Simulation summary

Within PBEsol, beta-zinc pyrovanadate in C2/m, #12 (lattice fixed to that of Zn2As2O7) (remark: doubtful) is found to have a hole mass (harmonic mean over directions) of 2.031 m_e.
Within WC, Zr2HfCN2 in I4/mmm (remark: doubtful: it includes the strain energy of another functional's geometry) is found to have a formation energy of -1.66 eV per atom.
Within MACE-MPA-0 (machine-learned potential), ordered Mg0.2Zn0.8S0.8Se0.2 in R3m, #160 (biaxially strained by -0.75% in the (10-10) plane) is found to have a volume of 21.3 Å³ per atom.
Zr3N2O3 in Cmcm (-0.5% uniaxial strain along [001]) was studied in PBEsol, where its calculated smallest direct gap equals 2.939 eV.
Within MACE-MPA-0+D3(BJ) (machine-learned potential), ordered InGa0.5Al0.5Se3 in P-6m2, #187 is found to have a bulk modulus of 68 GPa.
Ir5PdGe2Si in Amm2 was studied in PBEsol, where its formation energy equals -0.17 eV per atom.
Within r²SCAN, Ti3V2N5 in R-3m (at 15 GPa) is found to have a change in volume of -4.327 %.
Within TPSS, SnGe2O6 in C2, #5 (biaxially strained by -2% in the (010) plane) (remark: doubtful) is found to have a hole mass (harmonic mean over directions) of 4.487 m_e.
Within PBEsol, ordered Sn0.5Ge0.25Si0.25O2 in Cmmm, #65 (uniaxial strain ∥ [010]: -0.75%) (remark: doubtful: the differences between the cells may be largely numerical noise or rounding) is found to have a mean electron effective mass of 0.23 electron masses.
Pt2Bi in P4/nmm, #129 was studied in TPSS, where its density of states within about 0.2 eV of the Fermi level equals 0.495 states/eV per atom.
Within HSE06@PBE, Cs3AlO3 in P21/c, #14 (+4.5% [100]/[010] shear strain) is found to have a calculated band gap of 4.12 eV.
Within PBEsol, BaAlSi in P-6m2, #187 is found to have a density of states within about 0.2 eV of the Fermi level of 0.582 states/eV per atom, a mean Fermi velocity of 4.155 10⁵ m/s, a shear modulus (Hill average) of 38.99 GPa, a Young's modulus (Hill average) of 93.46 GPa, an elastic constant C11 of 120.3 GPa and an elastic constant C12 of 35.49 GPa.
Zn7SSe6 in Imm2, #44 was studied in PBEsol, where its hole mass (harmonic mean over directions) equals 0.243 m_e.
GeSi5 in Imm2, #44 was studied in PBEsol, where its volume equals 20.5 Å³ per atom.
Within PBE, ordered In0.5Ga0.5P0.5Sb0.5 in Pmm2, #25 (lattice fixed to that of InGaAsSb) is found to have a mean distance to the nearest neighbour of 2.615 Å and a mean distance from the P site to its 4 nearest neighbours of 2.602 Å.
Within PET-MAD-S 1.6 (machine-learned potential), Sb4GaVSe10 in Cm, #8 is found to have a lowest optical phonon at the zone centre (negative if imaginary) of 12.57 cm⁻¹.
Within MACE-MPA-0 (machine-learned potential), CoPtPdMn in Pmmm, #47 (uniaxial strain ∥ [010]: -0.8%) is found to have a volume of 14.1 Å³ per atom.
Within rigid-ion Morse (force field), zirconium orthogermanate in I-4m2, #119 (pressure: 6 GPa) (remark: doubtful: it relaxed to a cell whose proportions differ from the given one's by over 8%) is found to have a volume of 12.0 Å³ per atom. In the lab, ZrGeO4 (I41/a) at ambient pressure shows a volume of 10.41 Å³/atom (diffraction).
Within PBEsol, PdCo in R-3m, #166 (-2.25% (0001) biaxial strain, out-of-plane dimension fixed) (remark: not the ground state) is found to have a density of states within about 0.4 eV of the Fermi level of 1.500 states/eV per atom, a largest spin moment on one atom of 1.773 μB, an energy relative to the unstrained cell of 21.78 meV/atom and a mean in-plane stress, positive in tension of -12.92 GPa. Experiment gives unstrained PdCo (alloy, Fm-3m) an ordered moment of 2 μB (for Co, neutron diffuse scattering).
Within PBEsol, Li2CeYSe4 in C2/m (remark: doubtful: the average over energy may be far from the value at the Fermi level itself, and can even change the other way) is found to have a spin polarisation near the Fermi level of 94.24 %.
Na2PbSnO4 in P-6m2, #187 (pressure: 2.5 GPa) was studied in PBE, where its change in volume equals -3.731 %.
ordered W0.25Mo0.75STe in Pm, #6 (biaxially strained by +1% in the (001) plane) was studied in r2SCAN+D3(BJ), where its lattice constant a equals 6.088 Å, its lattice constant b equals 3.363 Å, its lattice constant c equals 12.87 Å, its density equals 7.027 g/cm³, its mean distance to the nearest neighbour equals 2.530 Å and its shortest distance from W to its first shell of neighbours equals 2.386 Å.
cubic CaRuO3 in Pm-3m was studied in PBE, where its density equals 5.206 g/cm³, its mean distance to the nearest neighbour equals 2.124 Å, its lattice constant a equals 3.922 Å and its mean distance from the Ca site to its 12 nearest neighbours equals 2.773 Å.
B1 cadmium(II) selenide was studied in rev-vdW-DF2, where its volume equals 23.2 Å³ per atom. As measured, CdSe (P63mc) has a volume of 28.05 Å³/atom (diffraction).
Ti6GaAs in P-6m2 (-1% biaxial strain in the (0001) plane) was studied in PBEsol, where its volume equals 15.3 Å³ per atom.
A freestanding sheet of plumbous oxide was studied in WC, where its electron affinity equals 2.06 eV.
CuHfN2 in P3m1, #156 was studied in LDA, where its density of states within about 0.2 eV of the Fermi level equals 0.822 states/eV per atom and its mean Fermi velocity equals 2.643 10⁵ m/s.
Zr2TiSnS8 in C2/c was studied in r2SCAN+rVV10 (remark: doubtful: it includes the strain energy of another functional's geometry), where its formation energy equals -1.41 eV per atom.
Within PET-MAD-S 1.6 (machine-learned potential), indium(II) selenide in Pnnm, #58 (remark: doubtful: it relaxed to a cell whose proportions differ from the given one's by over 8%; without LO-TO splitting) is found to have a highest zone-center phonon frequency of 236 cm⁻¹. Experimentally, InSe (γ (3R), R3m) has a highest zone-centre phonon of 225 cm⁻¹ (single crystal, A1 nonpolar mode, Raman scattering).
Within PBE0@PBE, Cd6SeSTe4 in P3 (-2.4% uniaxial strain along [1-100]) is found to have a calculated smallest direct gap of 1.718 eV.
Within revTPSS, ZrNbO4 in R-3m, #166 is found to have a calculated band gap of 0.00 eV.
Within PBEsol, RuCo in R-3m, #166 (remark: not the ground state) is found to have a density of states within about 0.2 eV of the Fermi level of 1.382 states/eV per atom, a mean Fermi velocity of 4.054 10⁵ m/s, a spin polarisation near the Fermi level of -17.67 % and a largest spin moment on one atom of 1.146 μB.